Calculated properties

| compound | symmetry | system | measured | functional | remark | average volume per atom [Å³/atom] |
|---|---|---|---|---|---|---|
| monoclinic Ag₄CuInSn₂ | Pm, No. 6 | -3% isotropic strain within the (010) plane | - | r²SCAN | - | 19.1 |
| cubic AlF₃ | - | Pm-3m starting model | AlF3 (R-3c): volume 10.90 Å³/atom (diffraction) | PBE | - | 12.1 |
| rhombohedral Be₃CdS₂Se₂ | R3m, No. 160 | - | - | PET-OMat-S (machine-learned potential) | - | 18.4 |
| monoclinic IMn₂P | Cm, No. 8 | -3% [100] uniaxial strain | - | PBE | - | 20.0 |
| cubic perovskite AlBiO₃ | Pm3̄m, No. 221 | - | - | PET-MAD-S 1.6 (machine-learned potential) | - | 10.6 |
| hexagonal Al₉CdCoMo | P6̄m2, No. 187 | - | - | PBE | doubtful | 16.6 |
| L10 FePt | - | under 5 GPa | FePt (P4/mmm) at ambient pressure: volume 13.80 Å³/atom (diffraction) | MEAM (force field) | - | 13.1 |
| Zn3GeO4 | R3m | +0.5% biaxial strain in the (0001) plane | - | r2SCAN+rVV10 | - | 12.1 |
| MgPdTe4 | P21/c | -1% biaxial strain in the (010) plane | - | PBE | - | 28.2 |
| monoclinic IrNi₂PtSi₄ | Pm, No. 6 | -2.4% isotropic strain within the (100) plane | - | PBEsol | - | 13.0 |
| SbB7N8 | Cm | +0.75% uniaxial strain along [010] | - | PBE+D3(BJ) | - | 11.4 |
| SnSi4C5 | I-4m2 | +3% biaxial strain in the (100) plane | - | PBEsol | - | 11.9 |
| BaSrZr2O6 | Fm-3m | at 7.5 GPa | - | PBE | - | 14.2 |
| monoclinic AgHgPS₃ | Cc, No. 9 | - | - | LDA | - | 20.2 |
| monoclinic PtS₂Se₂Ti | C2/m, No. 12 | - | - | PBE+D3(BJ) | - | 19.4 |
| HfZrN2 | P-6m2 | -3.6% biaxial strain in the (0001) plane | - | PBE | - | 11.3 |